Calculated properties

- Cu₃ScSe₃ (R-3), biaxially strained by -1.5% in the (0001) plane: PET-OMAD-S (machine-learned potential) cell volume per atom 17.4 Å³ per atom
- AlYBN₃ (P3m1): PET-OMat-S (machine-learned potential) lowest Γ-point phonon frequency excluding acoustic modes (imaginary reported as negative) -174.9 cm-1
- ScGdO₃ (Pnma): rigid-ion Morse (force field) cell volume per atom 12.7 Å³ per atom [measured: volume = 12.47 Å³/atom (diffraction)]
- MoZr₃Ta₂C₆ (P3m1): PBEsol ρ 9.578 g/cc, ⟨dNN⟩ 2.244 Å, a-axis lattice constant 3.204 Å, c-axis lattice parameter 15.68 Å, mean Zr-site bond distance (CN = 6) 2.308 Å
- Al₃Au₃Hf₂ (Amm2): PBE (remark: doubtful: it includes the strain energy of another functional's geometry) formation enthalpy -0.46 eV per atom
- Zn₃Mg₂O₅ (R-3m), +2% [11-20] uniaxial strain, lateral dimensions fixed: rigid-ion Morse (force field) E_strain 3.604 meV per atom, tension-positive uniaxial stress 6.094 GPa
- B1 InN: GFN1-xTB (tight binding) isotropic aggregate VP 5.444 km s⁻¹, polycrystalline transverse sound velocity 3.115 km s⁻¹, Debye temperature from elastic wave velocities 423.8 K [measured: InN (P63mc): Debye temperature = 660 K (calorimetric, fit over narrow temperature range, heat capacity Debye fit)]
- In₄Cl₃Br (P4/mmm), P = 1.5 GPa: PBEsol cell volume per atom 25.5 Å³ per atom
- 2H-WTe₂: PBE0@PBE calculated lowest direct bandgap 2.092 eV
- InAl2GaO6 (R3): r2SCAN (remark: doubtful) harmonic average of the effective mass of holes over crystal directions 1.718 m_e
- Ba2RuSnO6 (P4/mmm), -1% uniaxial strain along [100]: PBE total magnetic moment per atom 0.22 μB/atom
- SnTbAs (P-6m2): PBEsol formation enthalpy -0.56 eV per atom
- Ru₃LaSi₂ (P6/mmm): PBE (remark: without LO-TO splitting) highest optical phonon frequency at Γ 410 cm-1
- ReMoSe₄ (R3m): LDA (remark: doubtful: the smearing may have much effect on the result) total magnetic moment per atom 0.00 μB/atom
- Zr₂PbBaO₆ (Pmm2), +3% biaxial strain parallel to (001), zero out-of-plane strain: LAK E_strain 25.53 meV per atom, average in-plane stress (tensile positive) 8.686 GPa
- SnHfS₄ (P-3m1): r2SCAN+rVV10 G_VRH 25.32 GPa, Young's modulus (Voigt–Reuss–Hill average) 62.21 GPa, elastic modulus C11 147.1 GPa, elastic modulus C12 33.62 GPa, elastic modulus C13 9.94 GPa
- TiHfSr₂O₆ (P4/mmm): TPSS cell volume per atom 13.1 Å³ per atom
- CsAu3Se2 (P-3m1), -1.5% biaxial strain in the (10-10) plane: MACE-MPA-0+D3(BJ) (machine-learned potential) (remark: without LO-TO splitting) highest optical phonon frequency at Γ 235 cm-1
- LaSb₂As₃ (P-6m2): PBE lowest Γ-point phonon frequency excluding acoustic modes (imaginary reported as negative) -27.84 cm-1
- Zr₂LaNaO₆ (I-42m): HSE06@PBE calculated Eg 5.66 eV
- ZrSrTe₆, atomically thin sheet, biaxially strained in plane by -0.75%: AM05 calculated Eg 0.00 eV
- AlTlNP (R3m), P = 3 GPa: PBEsol (remark: doubtful) mean magnitude of the group velocity on the Fermi surface 7.894 10⁵ m/s
- Ni₇PdSi₄ (P-3m1), P = 5 GPa: PBE cell volume per atom 11.2 Å³ per atom
- AlGa₂As₂P (I-4m2): PBE+D3 K0 71 GPa
- OsCa₂H₆ (Fm-3m), biaxially strained by +1% in the (110) plane: r2SCAN cell volume per atom 10.6 Å³ per atom
- Mg₂SeTe (R3m): PBEsol K0 41 GPa
- MgBi2Se4, sheet: PBEsol valence band maximum below the vacuum level 5.16 eV
- face-centered cubic Pd: PBEsol N(E) within ~0.2 eV of EF 2.121 states/eV per atom, mean magnitude of the group velocity on the Fermi surface 2.954 10⁵ m/s, G_VRH 53.47 GPa, Young's modulus (Voigt–Reuss–Hill average) 147.5 GPa, elastic modulus C11 244.5 GPa, elastic modulus C12 182.9 GPa [measured: shear modulus = 44.1 GPa (polycrystal, 293 K), Young's modulus = 123 GPa (polycrystal, 293 K), C11 = 224.5 GPa (single crystal), C12 = 173 GPa (single crystal, 298 K)]
- zinc-blende ZnSe: PBEsol ρ 5.371 g/cc, ⟨dNN⟩ 2.438 Å, a-axis lattice constant 5.631 Å, mean Se-site bond distance (CN = 4) 2.438 Å [measured: density = 5.266 g/cm³ (cubic, 300 K), a = 5.668 Å (sphalerite, 298 K)]
- L12 PtFe₃ (Pm-3m), biaxially strained by +1.2% in the (001) plane: r2SCAN total magnetic moment per atom 2.29 μB/atom [measured: unstrained PtFe3 (Cu3Au type, Pm-3m): saturation moment per atom = 2.24 μB (0 K, ordered state)]
- Fe2Pt2PdNi (Cm): EAM (force field) K0 202 GPa
- WNbTa₂C₄ (R3m): r2SCAN calculated Eg 0.00 eV